| compound | space group | case | functional | remark | result | lab value |
|---|---|---|---|---|---|---|
| NaMnO2 | P-1, No. 2 | - | LDA+U | - | largest spin moment on one atom 3.692 μB | ordered moment 2.92 μB (for Mn, neutron powder diffraction) |
| InGaSe2 | P63mc, No. 186 | -1% equibiaxial strain in (0001) | PBE+D3(BJ) | without LO-TO splitting | highest zone-center phonon 274 cm-1 | - |
| YZr2Ni3Al3 | Imm2, No. 44 | under biaxial strain of +2.4% in the (001) plane, other dimensions fixed | GGA-PBE | - | density of states within about 0.4 eV of the Fermi level 0.635 states/eV per atom; mean in-plane stress, positive in tension 5.877 GPa | - |
| IrPd7Ge2Si6 | Pm, No. 6 | - | PET-OMat-S (machine-learned potential) | - | bulk modulus 144 GPa | - |
| YAgSTe | Pmm2, No. 25 | - | r²SCAN | doubtful | electron effective mass 0.49 m_e | - |
| NbSiGeC | R3m, No. 160 | - | GGA-PBE | - | volume 17.1 Å³/atom | - |
| InB2N2P | Cm, No. 8 | - | HSEsol | - | calculated smallest direct gap 2.257 eV | - |
| YNbO4 | P-4m2, No. 115 | - | PBE0 | - | calculated smallest direct gap 4.149 eV | YNbO4 (C2/c): optical gap 4.4 eV (at an unstated temperature, from Tauc plots of transmittance, on a single crystal) |
| ReSTe | P-6m2, No. 187 | at 4 gigapascals | PBE+D3(BJ) | - | volume 18.8 Å³/atom | ReSTe (F-43m) at ambient pressure: volume 21.19 Å³/atom (diffraction) |
| SnGeSi6 | Amm2 | +0.8% uniaxial strain along [010] | GFN1-xTB (tight binding) | - | energy relative to the unstrained cell 0.482 meV/atom; uniaxial stress, positive in tension 0.842 GPa | - |
| ScCoNiO4 | Pmc21 | - | PBE+U | - | lattice constant a 3.159 Å; lattice constant b 9.778 Å; lattice constant c 10.10 Å | - |
| Ca2PbO4 | Pbam, No. 55 | - | RPBE | - | calculated band gap 1.31 eV | optical gap 2.94 eV (from a Tauc plot, at an unstated temperature, by diffuse reflectance, on a powder) |
| LiVF4 | P21/c, No. 14 | - | r²SCAN | - | magnetic moment 0.33 μB/atom | - |
| Ba2CaTi3O9 | P-3m1, No. 164 | lattice fixed to that of Ba2SrTi3O9 | LDA+U | doubtful | hole mass (harmonic mean over directions) 1.148 m_e | - |
| hexagonal LiZnSb | P63mc, No. 186 | at 3 gigapascals | HSE06@PBE | - | calculated band gap 0.97 eV | - |
| C40 VSi2 | P6422 | - | GGA-PBE | - | formation energy -0.49 eV/atom | formation enthalpy -122.2 kJ/mol (hexagonal, 298 K) |
| SnCdO2 | Cm, No. 8 | - | rev-vdW-DF2 | - | lattice constant a 5.271 Å; lattice constant b 4.756 Å; lattice constant c 10.35 Å; density 6.755 g/cm³; mean distance to the nearest neighbour 2.188 Å; β of the conventional cell 94.49 ° | - |
| HfTi2C3 | C2/m, No. 12 | uniaxial strain ∥ [100]: +1% | GGA-PBE | - | longest distance from Ti to its first shell of neighbours 2.245 Å; mean transverse strain -0.217 % | - |
| Ti3IrSi4 | Pm, No. 6 | uniaxial strain ∥ [100]: -0.75% | LDA | - | volume 13.8 Å³/atom | - |
| MgTiO3 | C2/m, No. 12 | - | GGA-PBEsol | - | volume 11.5 Å³/atom | MgTiO3 (R-3): volume 10.26 Å³/atom (diffraction) |
| PtFeBO4 | Pnma | - | PBE+U | - | lattice constant a 7.128 Å; lattice constant b 6.302 Å; lattice constant c 8.386 Å | - |
| FeSeS | Pmn21, No. 31 | -2.4% equibiaxial strain in (100) | PET-OMAD-S (machine-learned potential) | - | volume 13.9 Å³/atom | - |
| B20 OsSi | - | - | GGA-PBE | - | volume 13.8 Å³/atom | volume 13.22 Å³/atom (diffraction) |
| Ta2NbGe6 | C222 | - | GGA-PBEsol | - | volume 15.8 Å³/atom | - |
| YScInN3 | Cm, No. 8 | [001]–[010] shear strain: +1.5% | r²SCAN | - | hole mass (harmonic mean over directions) 0.496 m_e; energy relative to the unstrained cell 1.110 meV/atom; shear stress 1.818 GPa | - |
| NbMoN2 | P-6m2, No. 187 | - | PET-OMAD-S (machine-learned potential) | without LO-TO splitting | highest zone-center phonon 539 cm-1 | - |
| W3MoO12 | Pmm2 | +3% uniaxial strain along [010] | r²SCAN | - | volume 14.1 Å³/atom | - |
| VFeBr6 | - | ultrathin sheet | GGA-PBEsol | - | largest spin moment on one atom 3.607 μB | - |
| WMo3O8 | P2/m | - | LDA | - | formation energy -2.38 eV/atom | - |
| Sc2SeTe2 | - | ultrathin sheet | GGA-PBE | doubtful | ionization potential 5.41 eV | - |
| SnSeTe | P3m1, No. 156 | - | optB88-vdW | - | volume 29.5 Å³/atom | - |
| Sn2SSe | Pmn21, No. 31 | - | vdW-DF-C09 | - | calculated band gap 0.65 eV | - |